## Li-Pt compound LiPt in P2$_1$3
r2SCAN results
density: 12.66 g/cm³
mean distance to the nearest neighbour: 2.410 Å
lattice constant a: 4.732 Å
mean distance from the Li site to its 7 nearest neighbours: 2.538 Å

## H$_2$PtO$_2$ in P-3m1
rev-vdW-DF2 results
density: 8.576 g/cm³
mean distance to the nearest neighbour: 1.244 Å
lattice constant a: 3.663 Å
lattice constant c: 3.818 Å
mean distance from the Pt site to its 6 nearest neighbours: 2.251 Å

## ZrHf$_3$C$_2$N$_2$ in P4mm
PBE results
density: 11.51 g/cm³
mean distance to the nearest neighbour: 2.268 Å
lattice constant a: 3.254 Å
lattice constant c: 9.251 Å
mean distance from the Zr site to its 6 nearest neighbours: 2.303 Å

## iron boride Fe$_4$B$_3$ in C2/c
PBEsol results
density: 7.359 g/cm³
mean distance to the nearest neighbour: 1.946 Å
lattice constant a: 6.348 Å
lattice constant b: 4.920 Å
lattice constant c: 7.531 Å
β of the conventional cell: 101.0 °

## GeSSe in Cc
LDA results
density: 4.321 g/cm³
mean distance to the nearest neighbour: 2.270 Å
measured: GeSSe (α): density = 4 g/cm³

## Ga2TeSe in P-6m2, P-6m2 order with 30% unlike pairs
PBE+D3(BJ) results
density: 5.314 g/cm³
mean distance to the nearest neighbour: 2.512 Å

## cadmium indium selenide CdIn$_2$Se$_4$ in Aem2
PBEsol results
density: 5.563 g/cm³
mean distance to the nearest neighbour: 2.588 Å
lattice constant a: 8.260 Å
lattice constant b: 8.239 Å
lattice constant c: 11.54 Å
mean distance from the Cd site to its 4 nearest neighbours: 2.642 Å
measured: CdIn2Se4 (tetragonal pseudocubic, P-42m): density = 5.54 g/cm³

## 4H-Ag in P6$_3$/mmc
PBEsol results
density: 10.75 g/cm³
mean distance to the nearest neighbour: 2.862 Å
lattice constant a: 2.871 Å
lattice constant c: 9.333 Å
mean distance from the Ag site to its 12 nearest neighbours: 2.867 Å
measured: a = 2.886, c = 10 Å (diffraction); Ag (Fm-3m): density = 10.5 g/cm³ (bulk)